MgCdSe2 (P-4m2), -1.2% biaxial strain in the (001) plane / MACE-MPA-0 (machine-learned potential) / energy relative to the unstrained cell 1.102 meV/atom / mean in-plane stress, positive in tension -0.520 GPa
Hf2MoRu (P4/mmm) / LDA / formation energy -0.41 eV per atom
In5N4 (R-3m, No. 166) / RPA@r2SCAN / formation energy 0.17 eV per atom
ordered Zr0.5Ti0.5PtSi (P-4m2, No. 115) / GGA-PBEsol / electron effective mass 0.50 electron masses
Bi2Te2O7 (C2/m, No. 12) / DSH / calculated smallest direct gap 4.995 eV
Al2Ti4O11 (P-1) / rVV10 / formation energy -3.09 eV per atom
In4N3Sb (Pmm2) / r²SCAN / volume 19.1 Å³ per atom
Zr2Ni2Si (Immm, No. 71) / r²SCAN / volume 15.4 Å³ per atom
lithium nitrate (R-3c, No. 167) / HSE / formation energy -0.95 eV per atom; vs expt.: formation enthalpy -482.3 kJ/mol (trigonal, 298 K)
Ca2Pd3Si (R-3m, No. 166) / r²SCAN / resistivity from phonons at 300 K (in the basal plane) 16.46 μΩ cm / resistivity from phonons at 300 K (along c) 7.810 μΩ cm / electron-phonon coupling constant λ 0.157 / electrons' mean free path at 300 K 19.80 nm
K2TlGaSe6 (Cm, No. 8) / GGA-PBEsol / lattice constant a 10.21 Å / lattice constant b 7.501 Å / lattice constant c 7.351 Å / density 4.895 g/cm³ / mean distance to the nearest neighbour 2.705 Å / β of the conventional cell 95.44 °
Ca2CdAsSb (Cmc2_1, No. 36), at the lattice parameters of Ca2MgAsSb / r²SCAN (remark: doubtful) / mean electronic relative permittivity 9.910 / long-wavelength refractive index (mean over directions) 3.148
LaPtSn (P-6m2, No. 187) / rev-vdW-DF2 / volume 24.6 Å³ per atom; vs expt.: LaPtSn (Pnma): volume 23.63 Å³/atom (diffraction)
ordered ZnSn0.5Si0.5As2 (I-42m, No. 121), -1.6% isotropic strain within the (001) plane / HSE / strain normal to the (001) plane 1.476 %
ordered CdSn0.5Si0.5Bi2 (I-4, No. 82) / GGA-PBEsol / lowest optical phonon at the zone centre (negative if imaginary) 11.26 cm⁻¹
Hf6NiPt (Pm-3, No. 200) / GGA-PBEsol / formation energy -0.29 eV per atom
ordered PbSe0.8Te0.2 (C2/m, No. 12), +1.5% [001] uniaxial strain / GFN1-xTB (tight binding) / energy relative to the unstrained cell 0.979 meV/atom / uniaxial stress, positive in tension 0.793 GPa
TlAsTe2 (R3m, No. 160) / vdW-DF3-opt1 / formation energy -0.10 eV per atom
SrPtGe2Si (I4mm, No. 107) / SevenNet-0 (machine-learned potential) / bulk modulus 88 GPa
CsRb2TeF (P4/mmm) / PBEsol+D3(BJ) / formation energy -1.76 eV per atom
MnRh4 (I4/m, No. 87) / rMS-RPBEl (remark: not the ground state) / density of states within about 0.2 eV of the Fermi level 1.009 states/eV per atom / spin polarisation near the Fermi level 28.40 % / largest spin moment on one atom 3.602 μB
Cs2KIrH6 (Fm-3m, No. 225) / vdW-DF2 / formation energy -0.55 eV per atom
rhombohedral LaGaO3 (R-3c), +3.6% uniaxial strain along [1-100], other dimensions held / r²SCAN / lowest optical phonon at the zone centre (negative if imaginary) 48.88 cm⁻¹ / mean electronic relative permittivity 4.684 / long-wavelength refractive index (mean over directions) 2.164
half-Heusler TiPtGe (F-43m, No. 216), +2% strain along [001], no Poisson relaxation / GGA-PBEsol / energy relative to the unstrained cell 4.142 meV/atom / uniaxial stress, positive in tension 4.257 GPa